Calculated properties

Crystal & Symmetry & Case & expt. & Functional & Remark & Result \\
\hline
vacancy-ordered double perovskite Cs2TeCl6 & Fm-3m & uniaxial ε_[110] = -2.4%, ε⊥ = 0 & - & PBE & - & energy relative to the unstrained cell 2.205 meV/atom; uniaxial stress, positive in tension -0.441 GPa \\
rutile (TiO2) & - & uniaxial ε_[001] = +1.5%, ε⊥ = 0 & - & r²SCAN & doubtful: it includes the strain energy of another functional's geometry & energy relative to the unstrained cell 0.932 meV/atom \\
Na5MnO4 & Pmn21 & ferromagnetic (001) sheets with alternating magnetization & - & PBE & - & volume 13.9 Å³ per atom \\
ordered AlSe0.5S0.5 & P-6m2 & -2.4% biaxial strain parallel to (0001) & - & PBE+D3(BJ) & - & strain normal to the (0001) plane 1.187 % \\
hexagonal MoP & - & - & - & CHGNet 0.3.0 (machine-learned potential) & - & lowest optical phonon at the zone centre (negative if imaginary) 255.9 cm⁻¹ \\
TaWO4 & P-6m2 & -0.75% biaxial strain parallel to (0001) & - & rVV10 & - & volume 12.0 Å³ per atom \\
InGaAlP3 & P3m1 & -1.5% uniaxial strain along [1-100] & - & PET-OMAD-S (machine-learned potential) & - & lowest optical phonon at the zone centre (negative if imaginary) 52.39 cm⁻¹ \\
Ge2Sb2SeTe4 & Cm & - & Ge2Sb2SeTe4 (alloy, R-3m): band gap = 0.59 eV (film, FTIR reflectance and ellipsometry) & RPBE & doubtful: the gap is so narrow that the bands may be crossed or inverted & computed smallest direct gap 0.063 eV \\
NbW3S8 & P-6m2 & [0001] axis strained uniaxially by +1% & - & GFN1-xTB (tight binding) & - & computed band gap 0.00 eV \\
As3Se2S & P-3m1 & 15 GPa & - & LDA & - & volume 17.5 Å³ per atom \\
ordered RuGe0.25Si0.75 & R3 & [0001] axis strained uniaxially by +1.5% & - & PBEsol & - & computed band gap 0.15 eV \\
BaSrTi2O6 & Imm2 & -0.75% biaxial strain parallel to (001) & - & PBEsol & - & volume 12.1 Å³ per atom \\
Co3NiGeSi3 & R3 & - & - & GFN1-xTB (tight binding) & without LO-TO splitting & highest zone-center phonon frequency 392 cm⁻¹ \\
SnO & - & sheet, +1.6% biaxial strain in its plane & - & PBE+D3 & - & ionization potential 5.36 eV \\
C15 MgZn2 & Fd-3m & started as Fd-3m & MgZn2 (P63/mmc): volume = 16.23 Å³/atom (diffraction) & r²SCAN & - & volume 16.0 Å³ per atom \\
BC8 Si & - & - & - & r²SCAN & - & lowest optical phonon at the zone centre (negative if imaginary) 174.2 cm⁻¹ \\
Cd4ZnSe5 & I-4m2 & +0.8% uniaxial strain along [001] & - & PBEsol & - & mean electron effective mass 0.06 electron masses \\
HfPbSi2O8 & Pmmm & - & - & PBE & - & density 7.150 g/cm³; mean distance to the nearest neighbour 1.908 Å; lattice constant a 3.013 Å; lattice constant b 6.554 Å; lattice constant c 6.701 Å; mean distance from the Hf site to its 6 nearest neighbours 2.034 Å \\
AgCuBr2 & R3m & [0001] axis strained uniaxially by +0.75% & - & GFN1-xTB (tight binding) & - & volume 27.7 Å³ per atom \\
RuCo2Ni2Si10 & R-3m & +2% (0001) biaxial strain, out-of-plane dimension fixed & - & PBEsol & - & computed band gap 0.00 eV \\
Pb2Sn4Se3Te3 & P2/m & -2.4% biaxial strain parallel to (001) & - & PET-MAD-S 1.6 (machine-learned potential) & - & volume 30.1 Å³ per atom \\
AlP & Pa-3 & keeping the AlAs lattice & unstrained AlP (F-43m): Debye temperature = 687 K (300 K) & r2SCAN+D3(BJ) & - & Poisson's ratio (Hill average) 0.128; longitudinal speed of sound in a polycrystal 7.322 km/s; transverse speed of sound in a polycrystal 4.782 km/s; elastic Debye temperature 567.4 K \\
ordered AlAs0.5Sb0.5 & P-4m2 & +3% biaxial strain parallel to (001) & - & revPBE & - & mean electron effective mass 0.09 electron masses \\
AuFeV2O7 & C2 & +0.5% biaxial strain parallel to (001) & - & PBE & - & lattice constant a 7.306 Å; lattice constant b 8.294 Å; lattice constant c 5.081 Å; density 5.253 g/cm³; mean distance to the nearest neighbour 1.785 Å; shortest distance from V to its first shell of neighbours 1.683 Å \\